DFT results

compound  space group  case  functional  remark  result  experimental value
BaCo₂N₃Nb  P2₁/m  -  r²SCAN  -  largest atomic moment 2.18 μB; magnetisation 0.28 T; size of the spin polarisation at Fermi level 49 %; lead of parallel spins over the best other order -26 meV per magnetic atom  -
CaP (calcium monophosphide)  P6₃/mmc  -  r²SCAN  -  volume 24.1 Å³ per atom  -
rhombohedral iron(III) fluoride  R3̄c  -  r2SCAN+U+rVV10  -  formation energy -2.63 eV per atom  formation enthalpy = -1042 kJ/mol (trigonal)
Na₂PdTe₂  Cmc2₁  -  r2SCAN+rVV10  -  magnetic moment 0.00 μB per atom  -
Cu₂Ni₃S₄  P2₁/c  -  r2SCAN+rVV10  -  volume 13.7 Å³ per atom  -
Ga₂GeMgO₆  P2₁/c  -  r²SCAN  -  density 4.99 g/cm³; energy above competing phases 26 meV/atom; cohesive energy 5.03 eV/atom  -
F₄NaRh  Pnna  -  r²SCAN  -  calculated least direct gap 1.18 eV  -
Mn₂₃W₆  R3̄m  -  r²SCAN  -  magnetic moment 0.18 μB per atom  -
Sr-gehlenite (Al₂O₇SiSr₂)  P4̄2₁m  (101) surface  r²SCAN  -  surface energy 1.10 J/m²  -
Bi₃Ni₃Ti₂  P4/m  -  r2SCAN+rVV10  -  volume 18.9 Å³ per atom  -
As₁₆O₄₁  C2  start: HSE06  G0W0 from HSE06  -  least direct gap by G0W0 from HSE06 4.59 eV; excess of the least direct gap over the band gap by G0W0 from HSE06 0.03 eV  -
Co₂Mn₂Si  R3̄m  -  r²SCAN  -  volume 11.6 Å³ per atom  -
GePdS₆Sb₂  C2  -  r2SCAN+rVV10  -  calculated band gap 1.54 eV  -
N₄Y₅  C2/c  -  r²SCAN  -  volume 16.6 Å³ per atom  -
CCrTi₃  P4/mmm  -  r²SCAN  the magnetic order is undecided  magnetic moment 0.16 μB per atom  -
In₂NbV₅(211)  P4̄m2  -  r²SCAN  -  surface energy 2.00 J/m²  -
t-zirconia  -  -  HSE06  -  volume 11.2 Å³ per atom  volume = 11.13 Å³/atom (diffraction)
wurtzite beryllium oxide  P6₃mc  -  diffusion Monte Carlo on cohesion (with LDA's fixed nodes, against r2SCAN)  -  correction by diffusion Monte Carlo to the cohesive energy -0.19 eV per atom  -
ordered GeSe₀.₇₅S₀.₂₅(001)  P1̄  -  r2SCAN+rVV10  -  ionization energy 5.03 eV  -
AgCs  Fm3̄m  -  r²SCAN  -  magnetic moment 0.00 μB per atom  -
Co3Ga2  I4/mmm  -  r2SCAN+rVV10  -  highest vibration at Γ, without the longitudinal shift 258 cm⁻¹  -
As₂FeO₄  P4₂/mbc  -  r2SCAN+U+rVV10  -  bulk modulus 66 GPa  -
AgInPo2  I-42d  -  r2SCAN+rVV10  -  magnetic moment 0.00 μB per atom  -
Cu5In2Ga3S10  I-4  -  r²SCAN  -  density 4.56 g/cm³; energy above competing phases 4 meV/atom; cohesive energy 3.80 eV/atom  -